Simulation summary

1. Ga2SeS (R3m), sheet, 3 layers: r²SCAN+D3(BJ) cleaving energy 0.27 J m⁻²
2. FeIn5La (P4/mmm), neutral H interstitial (H_i), simulation box of 28 atoms: DFT-PBEsol (remark: not the ground state; doubtful) average DOS within approximately ±0.4 eV of the Fermi level 0.551 states/eV per atom, degree of spin polarisation around EF -3.04 %, net spin magnetic moment per cell 0.363 μ_B, largest on-site spin moment 1.922 μ_B
3. Sr2Ni4SnSb3 (P-4m2), neutral Sn-on-Sr antisite, 30-atom cell: DFT-HSE06 average DOS within approximately ±0.4 eV of the Fermi level 0.405 states/eV per atom
4. AsRhTi(10-10) (P-62m), slab thickness = 11.1 Å: PET-OMAD-S (machine-learned potential) γ_surf 1.95 J m⁻²
5. Ag3Cu2 (R-3m), neutral missing Ag atom (v_Ag) (next to 9 Ag and 3 Cu), supercell size: 35 atoms, chemical potential limit: Ag-rich: vdW-DF3-opt2 (remark: doubtful: it includes the strain energy of another functional's geometry) E_form 0.88 eV
6. Mo3ReS10Ta, free-standing 2D crystal: DFT-HSE06 E_vac − E_VBM 5.69 eV
7. MoPdTiZr (F-43m), neutral missing Mo atom (v_Mo), simulation box of 32 atoms: DFT-r2SCAN average DOS within approximately ±0.4 eV of the Fermi level 0.658 states/eV per atom
8. ordered Mg0.25Hg0.25Zn0.5S (R3m): DFT-PBEsol elastic tensor component C13 44.83 GPa, elastic tensor component C33 120.1 GPa, elastic tensor component C44 18.52 GPa, Poisson's ratio (Voigt–Reuss–Hill average) 0.347, longitudinal sound speed in the polycrystalline material 4.543 km/s, S-wave velocity of the polycrystalline material 2.200 km/s
9. Ba2CaLaTe4 (P2/m): HSE12s calculated band gap 0.00 eV
10. ordered YTe0.125Se0.125S0.75 (Immm): DFT-r2SCAN formation enthalpy -2.14 eV per atom
11. AlAuHf (F-43m), neutral Hf antisite on the Al site (Hf_Al), 48-atom supercell, elemental reference states: DFT-PBEsol E_form 2.95 eV
12. Si2GeN4 (P21/m), neutral Si vacancy (site 2 of 2), 28-atom cell: DFT-PBEsol (remark: doubtful: the cell isn't fully relaxed) net spin magnetic moment per cell 3.872 μ_B, largest on-site spin moment 0.658 μ_B
13. AuBaScTe3(010) (P21/m), slab thickness = 13.0 Å: HSEsol electron affinity 3.43 eV
14. Al3V2 (P4/m): DFT-PBEsol minimum optical phonon frequency ω_min at the Γ point (imaginary modes negative) 162.2 1/cm
15. Se (Pm-3m): MS-B86bl V/N 22.1 Å^3/atom; vs measured: Se (P21/c): volume = 28.47 Å³/atom (173 K, diffraction)
16. BiIn2Ni2(11-20) (P3m1), slab thickness = 4.4 Å: DFT-PBEsol average nearest-neighbor distance 2.533 angstrom, extent of the slab's atomic coordinates along the surface normal 3.552 angstrom, shortest nearest-neighbor distance 2.356 angstrom